Simulation summary

## Ga3SeS2 [C2/m]
LDA results
electron effective mass: 0.14 electron masses

## Pb [Im-3m]
MACE-MPA-0 (machine-learned potential) results
volume: 31 Å³ per atom
measured: Pb (Fm-3m): volume = 30.33 Å³/atom (diffraction)

## Al₅GaN₆ [P4/mmm, tetragonal]
GW (G0W0 from PBEsol) results
theoretical band gap: 4.2 eV

## WCrCuAl₅ [P4/mmm, tetragonal]
SevenNet-l3i5 (machine-learned potential) results
formation energy: -0.2 eV per atom

## PtSn₄ [Ccce, orthorhombic]
PET-MAD-S 1.6 (machine-learned potential) results
volume: 24 Å³ per atom
measured: volume = 23.39 Å³/atom (diffraction)

## CeRh2As2 [P4/nmm]
PBE results
magnetic moment: 0.1 μB per atom

## HfMoO₅ [C2/m, monoclinic], Cm atomic arrangement with 86% mixed pairs
PBEsol results
remark: doubtful
electron effective mass: 0.82 electron masses

## TlVGe₂O₆ [C2/c, monoclinic]
r²SCAN results
largest spin moment on one atom: 1.850 μB

## Ag6SbAsO8 [P23]
PBEsol results
formation energy: -0.5 eV per atom

## ThCr2Si2-type BaPd₂As₂ [I4/mmm, tetragonal], I4/mmm symmetry prior to optimization
SevenNet-l3i5 (machine-learned potential) results
formation energy: -0.8 eV per atom

## Co₂Ag₃Cu₁₁ [P3m1, trigonal], uniaxial strain ∥ [0001]: -2.4%
MACE-MPA-0 (machine-learned potential) results
volume: 13 Å³ per atom

## PtNiGeSi [Pm]
WC results
volume: 14 Å³ per atom